At the DFT (PBE) level, cubic InCoF4 (P-43m) (in the unit cell of InTiF4) shows a density of states N(E) averaged over approximately EF ± 0.2 eV of 0.945 states/eV per atom, a spin polarization near the Fermi level of -97.38 % and a maximum atom-resolved spin moment of 2.982 Bohr magnetons.
At the r2SCAN+rVV10 level, Fe4N (Pm-3m) shows a net magnetization of 2.11 μ_B/atom. When it is measured, the saturation moment per atom is 1.74 μB (γ' perovskite-type, powder, 80 K, saturation magnetization).
At the DFT (PBEsol) level, MnAsO3 (R3m) shows a heat of formation of -1.40 eV per atom.
At the vdW-DF level, CdI2-type SnSe2 shows a volume per atom of 30.3 Å^3/atom. As measured, SnSe2 (P-3m1) has a volume of 25.64 Å³/atom (diffraction).
At the PET-OMAD-S (machine-learned potential) level, In2Al5 (C2/m) shows a heat of formation of 0.09 eV per atom.
According to DFT (PBEsol), BaTaO3 (Pm-3m) has a bulk modulus K of 194 GPa.
At the PBE+D3(BJ) level, wurtzite GaAs (P6_3mc) shows a lowest zone-centre optic mode frequency (negative when imaginary) of 52.05 1/cm.
At the r2SCAN meta-GGA level, cubic Ta3SiC4 (P-43m) shows a ρ of 9.749 g cm⁻³, an average nearest-neighbor distance of 1.984 Å, a cell parameter a of 4.724 Å and a mean bond length between the Ta site and its 4 nearest neighbours of 2.091 Å.
At the MACE-MPA-0 (machine-learned potential) level, tetragonal PbCuTe2 (P4/mmm) shows a heat of formation of 0.03 eV per atom.
According to SevenNet-0 (machine-learned potential), tetragonal PbBi (P4/mmm) has a C44 of 6.66 GPa, a Poisson's ratio from the Hill-averaged bulk and shear moduli of 0.445, a polycrystalline longitudinal sound velocity of 2.202 km/s, a transverse sound velocity vt of the polycrystalline aggregate of 0.696 km/s and a θD from the mean sound velocity of 74.33 K.
According to DFT (PBEsol), triphylite (LiFePO4) ((001) plane strained biaxially by -2%) (remark: not the ground state) has a maximum first-shell bond length around phosphorus of 1.566 Å and a perpendicular strain ε⊥ along the (001) normal of 1.388 %.
According to PET-OMat-S (machine-learned potential), trigonal In6NP3Sb2 (P3m1) (under uniaxial strain of -0.8% in the [1-100] direction) has a volume per atom of 27.6 Å^3/atom.
At the DFT (PBE) level, tetragonal Ta4WC5 (I4/m) (under uniaxial strain of +4.5% in the [001] direction) (remark: doubtful) shows a strain energy of 34.79 meV per atom.
At the HSE06 hybrid DFT level, trigonal Sc2GaN3 (P-3m1) ((0001) plane strained biaxially by +1%) shows a computed lowest direct bandgap of 3.252 eV.
At the DFT-LDA level, orthorhombic HfZr3O8 (C222) shows a computed energy band gap of 3.96 eV.
At the PET-OMAD-S (machine-learned potential) level, GeS (R3m) (remark: doubtful: it includes the strain energy of another functional's geometry) shows a heat of formation of -0.28 eV per atom. In experiments on GeS (orthorhombic, Pnma), the formation enthalpy is -69 kJ/mol.
At the r2SCAN meta-GGA level, orthorhombic HgSTe4 (Pmmn) (remark: doubtful) shows a density of states N(E) averaged over approximately EF ± 0.4 eV of 0.479 states/eV per atom.
At the DFT (PBEsol) level, orthorhombic Fe2C (Pnnm) ((100) plane strained biaxially by +3%) shows a net magnetization of 1.09 μ_B/atom. In the lab, unstrained Fe2C (ε) shows a saturation moment per atom of 1.15 μB.
According to PET-OMat-S (machine-learned potential), rhombohedral PbMnAs2 (R3m) (at a pressure of 4 GPa) has a volume per atom of 23.0 Å^3/atom.
According to DFT (PBE), rhombohedral NaLi6BiO6 (R-3m) has a bulk modulus K of 82 GPa.
At the DFT (PBE) level, monoclinic MgCdZn2O4 (C2) (ordered, space group Amm2) (remark: doubtful: it relaxed to a cell whose proportions differ from the given one's by over 8%) shows a volume per atom of 14.0 Å^3/atom.
At the WC level, monoclinic Rb3TaNb2O9 (Cm) shows a computed energy band gap of 2.22 eV.
At the DFT-LDA level, HgO (P3221) (+0.75% biaxial strain in the (0001) plane) shows a volume per atom of 15.5 Å^3/atom. Experiment gives unstrained HgO (Imm2) a volume of 16.13 Å³/atom (diffraction).
According to HSE06 hybrid DFT, tetragonal MnS (I-4m2) ((001) plane strained biaxially by -1%) has a computed energy band gap of 3.26 eV.
According to HSEsol, Zn6SSe5 (P3m1) has a computed lowest direct bandgap of 2.449 eV.
According to DFT (PBEsol), C15 NbCr2 ((001) plane strained biaxially by -1.2%) has a ρ of 8.150 g cm⁻³, an average nearest-neighbor distance of 2.540 Å, a minimum first-shell distance around Nb of 2.820 Å, a maximum first-shell bond length around niobium of 2.965 Å and a perpendicular strain ε⊥ along the (001) normal of 1.481 %. As measured, unstrained NbCr2 (Fd-3m) has a density of 7.7 g/cm³.
At the PBE0@PBE level, tetragonal LiOH (P4/nmm) (under uniaxial strain of -1.6% in the [110] direction) shows a computed lowest direct bandgap of 6.940 eV.
At the r2SCAN meta-GGA level, tetragonal Al5P4As (I-4) shows a lowest zone-centre optic mode frequency (negative when imaginary) of 148.5 1/cm.
According to DFT (PBE), Nb2FeC2 (P4/mbm) has a volume per atom of 10.9 Å^3/atom.
According to DFT (PBE), Ag2Cu3NiSn2 (Pm) has a density of states N(E) averaged over approximately EF ± 0.2 eV of 0.412 states/eV per atom.
According to rSCAN, monoclinic MnAu (C2/m) ((100) plane strained biaxially by -1%) has a density of states N(E) averaged over approximately EF ± 0.4 eV of 0.493 states/eV per atom and a maximum atom-resolved spin moment of 3.968 Bohr magnetons. When unstrained MnAu (phase not stated) is measured, the ordered moment is 4.6 μB (for Mn, neutron diffraction).
According to DFT (PBEsol), trigonal MgZn3S2Se2 (P3m1) (at a pressure of 4 GPa) has a hole effective mass (harmonic mean over directions) of 0.345 mₑ.